{"compound": "Na4NpO5", "space_group": "I4/m", "method": "DFT (r2SCAN)", "magnetic moment [μB per atom]": 0.10}
{"compound": "RbRh3O6", "space_group": "C2/m", "system": "on the lattice of RbCo3O6", "method": "DFT (r2SCAN)", "magnetic moment [μB per atom]": 0.20}
{"compound": "UIrSi", "space_group": "Pnma", "system": "+1.5% biaxial strain in the (001) plane, other dimensions held", "method": "DFT-PBEsol", "magnetic moment [μB per atom]": 0.36}
{"compound": "RbCrS2O8", "space_group": "P-3", "system": "+2.4% shear strain between [0001] and [1-100]", "experiment": "unstrained RbCrS2O8 (P-3): saturation moment per atom 0.25 μB (powder, 1.8 K, magnetisation against field)", "method": "hybrid DFT (HSE06)", "magnetic moment [μB per atom]": 0.25}
{"compound": "V3Mn4Si", "space_group": "R-3m", "system": "+2% uniaxial strain along [1-100]", "method": "DFT-PBEsol", "magnetic moment [μB per atom]": 0.12}
{"compound": "NbVSe4", "space_group": "Pm", "system": "on the lattice of NbMoSe4", "method": "DFT (LDA)", "magnetic moment [μB per atom]": 0.09}
{"compound": "fluorite-type AmO2", "system": "+1.5% biaxial strain in the (001) plane", "method": "DFT (r2SCAN)", "magnetic moment [μB per atom]": 1.67}
{"compound": "hcp Ni", "space_group": "P63/mmc", "system": "+2.25% shear strain between [0001] and [1-100]", "experiment": "unstrained Ni (fcc, Fm-3m): saturation moment per atom 0.61 μB (298 K)", "method": "rMS-RPBEl", "magnetic moment [μB per atom]": 0.69}
{"compound": "CoPd7", "space_group": "Fm-3m", "method": "DFT-PBEsol", "remark": "doubtful", "magnetic moment [μB per atom]": 0.50}
{"compound": "Ce2Rh3Al", "space_group": "R-3m", "system": "on the lattice of La2Rh3Al", "method": "PBEsol+SOC", "magnetic moment [μB per atom]": 0.11}
{"compound": "CrCu2ZnN", "space_group": "P4/mmm", "system": "-4.5% biaxial strain in the (001) plane, other dimensions held", "method": "PBEsol+SOC", "magnetic moment [μB per atom]": 0.20}
{"compound": "CoPt3", "space_group": "C2/m", "system": "spins 90° spiral", "experiment": "Co0.25Pt0.75 (Pm-3m): saturation moment per atom 0.61 μB", "method": "DFT-PBEsol", "magnetic moment [μB per atom]": 0.00}